Computed values

At the HSEsol level, a sheet of MoSSe shows a theoretical band-gap energy of 2.2 eV.

At the PBE+D3(BJ) level, MoTe4Br (space group P-1) (remark: doubtful) shows an electron effective mass of 0.39 m0.

At the DFT-r2SCAN level, ilmenite-type MnSnO3 (space group R-3) (remark: not the ground state) shows a net spin moment of 1.0 Bohr magnetons per atom.

According to DFT-r2SCAN, MgZn4O5 (space group R-3m) has a V/N of 10 Å³ per atom.

At the WC level, diamond cubic Si shows a theoretical direct band gap of 2.527 eV. In the lab, it shows a smallest direct gap of 3.48 eV.

At the DFT-PBE level, FeCoPtNi (space group Pmmm) shows a density of states within about 0.2 eV of the Fermi energy of 0.713 states/eV per atom, an average Fermi velocity of 3.672 10⁵ m/s, a spin polarization around the Fermi energy of -49.07 % and a maximum spin magnetic moment on a single atom of 2.900 μB.

At the DFT-PBEsol level, KLaTi2O6 (space group Amm2) shows a theoretical direct band gap of 2.061 eV.

According to SevenNet-l3i5 (machine-learned potential), Na2TiWO6 (space group R3) (uniaxial [11-20] strain of -1%) has a strain energy of 0.639 meV/atom and a uniaxial normal stress (compression negative) of -1.768 GPa.

According to DFT-PBEsol, Mo3Ru6Co (space group P3m1) ((0001) in-plane biaxial strain of -2.25%) has an a of 2.648 Å, a lattice constant c of 21.89 Å, a calculated density of 11.90 g/cm3, an average nearest-neighbor distance of 2.605 Å, a shortest bond length from Co to its first coordination sphere of 2.518 Å and a maximum distance from Co to its first-shell neighbors of 2.648 Å.

According to SevenNet-0 (machine-learned potential), K2BiNbO6 (space group P4/mmm) has a heat of formation of -1.8 eV atom⁻¹.

According to DFT-PBEsol, LaAlO3 (space group Imma) (uniaxial [001] strain of +1%) has a theoretical band-gap energy of 3.7 eV. Experimentally, unstrained LaAlO3 (rhombohedral perovskite, R-3c) has a band gap of 5.5 eV (single crystal, 300 K, VUV optical absorption).

At the optB88-vdW level, TiPd2Hg (space group Fm-3m) shows a density of states within about 0.2 eV of the Fermi energy of 0.855 states/eV per atom and an average Fermi velocity of 3.545 10⁵ m/s.